DFT results

Q: What does HSE12 give for the (11-20) facet of AcCuF6 [R-3m] (10.7 Å thick film)?
A: The ionization energy is 11.0 eV.

Task: estimate the r2SCAN result for Ta3W3Mo [R3m].
Answer: a 4.533 angstrom and unit-cell edge length c 19.58 angstrom

Q: What does HSE06 give for a neutral nitrogen-site vacancy (V_N) (site 1 of 3) in YScN2 [C2] (36-atom host supercell)?
A: The calculated largest spacing between adjacent energy levels near the Fermi level is 0.564 eV and the calculated energy gap between occupied and unoccupied states is 0.000 eV.

Q: What does HSE06 give for a copper-on-nickel substitution (Cu_Ni) in PdNiF6 [R-3] (sublattice concentration 1/4) (remark: doubtful)?
A: The calculated largest spacing between adjacent energy levels near the Fermi level is 2.325 eV, the calculated energy gap between occupied and unoccupied states is 2.325 eV, the net spin magnetisation per cell is 5 μ_B and the highest spin magnetic moment among all atomic sites is 1.769 μ_B.

Q: What does r2SCAN give for lanthanum scandate (LaScO3) [P-6m2]?
A: The cell volume per atom is 19 Å³ per atom.
In the lab, LaScO3 (Pnma) shows a volume of 13.31 Å³/atom (diffraction).

Q: What does r2SCAN give for a neutral yttrium antisite on the gold site (Y_Au) (site 2 of 3) in Y4Au3Zn [Pmm2] (32-atom host supercell)?
A: The D(E) averaged from about 0.4 eV below to about 0.4 eV above E_F is 0.815 states/eV per atom.

Q: What does GW (G0W0 from r2SCAN) give for the (100) surface of Sr5Se4Te [I4/m] (5.0 Å film)?
A: The calculated band gap is 4.6 eV.

Task: estimate the r2SCAN result for W2SO5 [P4mm] (remark: doubtful: the cell and its end members may not have kept one structure).
Answer: WO3–WS3 mixing energy (P4/nmm endmembers as reference) 23.64 meV/atom

Task: estimate the rSCAN result for a sheet of BiSbSTe2 [Cm] (1 layer) (remark: doubtful).
Answer: electron affinity 4.1 eV

Task: estimate the r2SCAN result for the (1 0 0) facet of RaBe2P2 [I4/mmm] (11.3 Å thick film).
Answer: calculated smallest direct gap 0.738 eV

Q: What does HSE06 give for BaAgAl2 [C2/m]?
A: The calculated band gap is 0.0 eV.

Task: estimate the PBEsol result for the (1 0 0) facet of TaCo3 [I4/mmm] (5.4 Å thick film).
Answer: surface energy σ 3.2 J/m²

Q: What does HSE06 give for the (110) surface of ThNiSi [I41md] (10.0 Å film)?
A: The D(E) averaged from about 0.2 eV below to about 0.2 eV above E_F is 0.608 states/eV per atom.

Task: estimate the HSE12 result for a (100)-oriented film of EuTiO3Cl (~9 Å thick, outermost O replaced by S).
Answer: net magnetic moment μ 1.0 μ_B/atom

Task: estimate the PBEsol result for the (10-10) surface of TaReSi [P-62m] (5.9 Å film).
Answer: D(E) averaged from about 0.2 eV below to about 0.2 eV above E_F 0.878 states/eV per atom

Q: What does r2SCAN give for the (11-20) surface of KZrTe2 [R3m] (6.1 Å film)?
A: The surface energy σ is 0.3 J/m².